With DFT (r2SCAN), we obtain for Mn2GaSn (I4mm) a volume per atom of 17.9 Å³ per atom.
Calculations on La4Ni3Sn4 (R3) with DFT (r2SCAN) yield a volume per atom of 25.1 Å³ per atom.
Calculations on Ti2InN MAX phase (without spin polarization) with DFT (r2SCAN) yield a volume per atom of 14.3 Å³ per atom.
With DFT (r2SCAN), we obtain for zirconium nitride (Zr8N5) (No. 166) a volume per atom of 15.0 Å³ per atom.
Calculations on barite-type CaSO4 with DFT (r2SCAN) yield a volume per atom of 11.8 Å³ per atom. Experimentally, CaSO4 (Cmcm) has a volume of 12.76 Å³/atom (diffraction).
Calculations on Ag2MnGeS4 (I-4) with hybrid DFT (HSE06) yield a volume per atom of 22.5 Å³ per atom.
Calculations on Y2In (P63/mmc) with DFT (r2SCAN) yield a volume per atom of 28.4 Å³ per atom. In experiments on it, the volume is 28.26 Å³/atom (diffraction).
With DFT (r2SCAN), we obtain for Ti3MoRh (Cmcm) a volume per atom of 15.5 Å³ per atom.